{"formula": "TiNi4Pt", "sg": "F-43m, no. 216", "xc": "r²SCAN with spin–orbit coupling", "spin magnetization μ₀M [T]": 0.20}
{"formula": "Y12Fe6In", "sg": "Im-3", "xc": "r²SCAN with spin–orbit coupling", "spin magnetization μ₀M [T]": 0.22}
{"formula": "K3Gd(PO4)2", "sg": "P2_1/m, no. 11", "experimental value": "saturation moment per atom 0.4807 μB (powder, in a saturating field, 1.8 K, saturation of M(H) up to 7 T)", "xc": "r²SCAN with spin–orbit coupling", "spin magnetization μ₀M [T]": 0.41}
{"formula": "Nb2MnFe3", "sg": "P6_3/mmc, no. 194", "xc": "r²SCAN with spin–orbit coupling", "spin magnetization μ₀M [T]": 0.30}
{"formula": "ScFeBC", "sg": "P4/nmm, no. 129", "xc": "r²SCAN with spin–orbit coupling", "spin magnetization μ₀M [T]": 0.54}
{"formula": "ordered Mn2Ga0.5Al2.5", "sg": "C2/m, no. 12", "xc": "r²SCAN with spin–orbit coupling", "spin magnetization μ₀M [T]": 0.88}
{"formula": "Heusler Co2NbSn", "experimental value": "saturation moment per atom 0.13 μB (L2_1)", "xc": "r²SCAN with spin–orbit coupling", "spin magnetization μ₀M [T]": 0.60}
{"formula": "SrAgZn2F8", "sg": "I-4, no. 82", "xc": "r²SCAN with spin–orbit coupling", "spin magnetization μ₀M [T]": 0.07}
{"formula": "MnNiRuGe", "sg": "F-43m, no. 216", "xc": "r²SCAN with spin–orbit coupling", "spin magnetization μ₀M [T]": 1.13}
{"formula": "Nb2VFe", "sg": "P4/mmm, no. 123", "xc": "r²SCAN with spin–orbit coupling", "spin magnetization μ₀M [T]": 0.06}
{"formula": "FeRh2Zn", "sg": "P4/mmm, no. 123", "xc": "r²SCAN with spin–orbit coupling", "spin magnetization μ₀M [T]": 1.01}
{"formula": "MnCoGe", "sg": "Pnma", "experimental value": "saturation moment per atom 1.38 μB (TiNiSi type)", "xc": "r²SCAN with spin–orbit coupling", "spin magnetization μ₀M [T]": 1.20}
{"formula": "Fe13Si3", "sg": "Pm-3m, no. 221", "xc": "r²SCAN with spin–orbit coupling", "spin magnetization μ₀M [T]": 1.99}
{"formula": "Fe2AlSi", "sg": "Pm-3m, no. 221", "xc": "r²SCAN with spin–orbit coupling", "spin magnetization μ₀M [T]": 0.11}
{"formula": "CrMnFeSi", "sg": "F-43m", "xc": "r²SCAN with spin–orbit coupling", "spin magnetization μ₀M [T]": 0.27}
{"formula": "NbCo4Au", "sg": "F-43m, no. 216", "xc": "r²SCAN with spin–orbit coupling", "spin magnetization μ₀M [T]": 0.90}
{"formula": "CaEuH2Br2", "sg": "P4mm, no. 99", "xc": "r²SCAN with spin–orbit coupling", "spin magnetization μ₀M [T]": 0.67}
{"formula": "V2FeCo", "sg": "P4/mmm", "xc": "r²SCAN with spin–orbit coupling", "spin magnetization μ₀M [T]": 0.29}
{"formula": "Ti4V3Fe5", "sg": "Amm2, no. 38", "xc": "r²SCAN with spin–orbit coupling", "spin magnetization μ₀M [T]": 0.33}
{"formula": "Fe3Ga", "sg": "Pm-3n, no. 223", "xc": "r²SCAN with spin–orbit coupling", "spin magnetization μ₀M [T]": 1.79}
{"formula": "half-Heusler MnNiSb", "sg": "F-43m, no. 216", "experimental value": "saturation magnetisation 0.842 T (C1_b half-Heusler)", "xc": "r²SCAN with spin–orbit coupling", "spin magnetization μ₀M [T]": 0.92}
{"formula": "MnFe8", "sg": "I4/mmm, no. 139", "xc": "r²SCAN with spin–orbit coupling", "spin magnetization μ₀M [T]": 1.84}
{"formula": "V3Fe5", "sg": "Im-3m, no. 229", "xc": "r²SCAN with spin–orbit coupling", "spin magnetization μ₀M [T]": 0.78}
{"formula": "CrMnRhZn", "sg": "F-43m, no. 216", "xc": "r²SCAN with spin–orbit coupling", "spin magnetization μ₀M [T]": 0.05}